Calculated properties

| Crystal | Symmetry | System | Method | Remark | Result | experimental value |
|---|---|---|---|---|---|---|
| FePt3Ni12 | P4/mmm, no. 123 | constrained to the FeCo3Ni12 lattice | DFT-PBEsol | - | average DOS within approximately ±0.4 eV of the Fermi level 1.323 states/eV per atom; spin polarization near the Fermi level -37.27 %; largest atomic spin magnetic moment 2.677 μ_B | - |
| Sr3In4O9 | R32, no. 155 | - | DFT-PBEsol | - | average electron effective mass 0.29 m_e | - |
| ScCoGa5 | P4/mmm, no. 123 | - | DFT-r2SCAN | - | volume 16 A^3/atom | - |
| PtAg3 | P63/mmc, no. 194 | initial space group Cmcm | DFT-HSE06 | - | average DOS within approximately ±0.2 eV of the Fermi level 0.247 states/eV per atom; relative total energy (I4/mmm phase taken as zero) 133.4 meV per atom | - |
| Mo4MnGaSe8 | F-43m, no. 216 | ε_biax = -3% in the (111) plane | DFT-PBEsol | - | volume 20 A^3/atom | - |
| RuCuAl3 | I4mm, no. 107 | shear strain of +2.25% between the [110] and [001] directions | DFT-PBEsol | - | average DOS within approximately ±0.2 eV of the Fermi level 0.265 states/eV per atom; strain energy per atom 2.245 meV per atom; shear stress component 2.368 GPa | - |
| Ba2Ca2Zn2AsPBi2 | Cm | at 4.5 GPa | PET-OMat-S+D3(BJ) (machine-learned potential) | - | volume 26 A^3/atom | - |
| C8H26Al2N4 | P-1 | at 4.5 GPa | DFT (LDA) | - | theoretical minimum vertical band gap 3.694 eV | - |
| Hf3CdHg2Ga6 | C2/m, no. 12 | P = 6 GPa | DFT-PBEsol | - | volume 17 A^3/atom | - |
| CdCoF5 | Immm, no. 71 | NM calculation | N12 | - | volume 13 A^3/atom | - |
| Mn2P | P63/mmc, no. 194 | - | PET-OMat-S (machine-learned potential) | - | compression modulus 157 GPa | - |
| RbCl2 | I4/mmm, no. 139 | +3% biaxial (110) strain at constant perpendicular cell length | r2SCAN+D3(BJ) | - | average electron effective mass 1.50 m_e | - |
| Tl2AuI3Br2 | P-1, no. 2 | - | LC-ωPBE | - | theoretical minimum vertical band gap 4.849 eV | - |
| V2AlB2 | Cmmm, no. 65 | - | v2-sregTM | - | magnetic moment per atom 0.3 μB/atom | - |
| MnFe2Pt9 | P4/mmm, no. 123 | - | DFT-PBEsol | not the ground state | volume 14 A^3/atom | - |
| Pd3Sn7 | Im-3m | - | PBEsol+DMFT | - | theoretical bandgap energy 0.0 eV | - |
| Pd2Pt6Ga | Imm2 | - | DFT-PBEsol | - | ΔE_f -0.2 eV/atom | - |
| ZnGa2SnO6 | R3, no. 146 | +2% uniaxial strain parallel to [11-20] | DFT (LDA) | doubtful | hole effective mass (harmonic mean over directions) 1.988 m_e | - |
| Li2PtH6 | Fm-3m, no. 225 | -1% uniaxial strain parallel to [110] | MACE-MPA-0+D3(BJ) (machine-learned potential) | - | volume 8 A^3/atom | - |
| TiTaO4 | P2/c, no. 13 | - | LAK | - | average DOS within approximately ±0.4 eV of the Fermi level 0.247 states/eV per atom; spin polarization near the Fermi level 90.24 %; largest atomic spin magnetic moment 0.844 μ_B | - |
| ordered CdSiP0.5As1.5 | P1, no. 1 | P1-type order, 58% pairs of dissimilar atoms | PET-OMat-S (machine-learned potential) | - | ΔE_f 0.0 eV/atom | - |
| Co6Mg3Al2Si | Immm, no. 71 | P = 4.5 GPa | DFT-r2SCAN | - | average DOS within approximately ±0.4 eV of the Fermi level 0.395 states/eV per atom | - |
| ScAuS2 | R-3m | - | DFT-r2SCAN | - | ΔE_f -1.1 eV/atom | - |
| C6H4S4 | P-1 | at 1 GPa | r2SCAN+rVV10 | - | volume 13 A^3/atom | C6H4S4 (P-1) at ambient pressure: volume 14.46 Å³/atom (100 K, diffraction) |
| TiNi3SiGe | P-6m2, no. 187 | - | SCAN | - | average DOS within approximately ±0.2 eV of the Fermi level 0.657 states/eV per atom | - |
| C14H8S6 | P21/c, no. 14 | P = 4 GPa | mBEEF | - | theoretical minimum vertical band gap 1.359 eV | - |
| TiSiO4 | F-43m | - | rigid-ion Morse (force field) | - | wavenumber of the lowest-lying optical phonon at the Brillouin zone centre (negative if imaginary) 80.54 cm⁻¹ | - |
| ordered Na0.75Li0.25S | Amm2, no. 38 | - | DFT-HSE06 | - | theoretical minimum vertical band gap 3.032 eV | - |
| TaAg | P4/mmm | - | DFT-PBEsol | - | volume 17 A^3/atom | - |
| Sn6Si3C | I-4m2, no. 119 | P = 1 GPa | DFT-PBEsol | - | volume 25 A^3/atom | - |
| open-framework Si (Si24) | - | +1.6% uniaxial strain parallel to [001] | DFT-HSE06 | - | volume 22 A^3/atom | unstrained Si (Fd-3m): volume 20.02 Å³/atom (300 K, diffraction) |
| TiTaRuCo3 | R3m, no. 160 | - | MACE-MPA-0 (machine-learned potential) | - | volume 13 A^3/atom | - |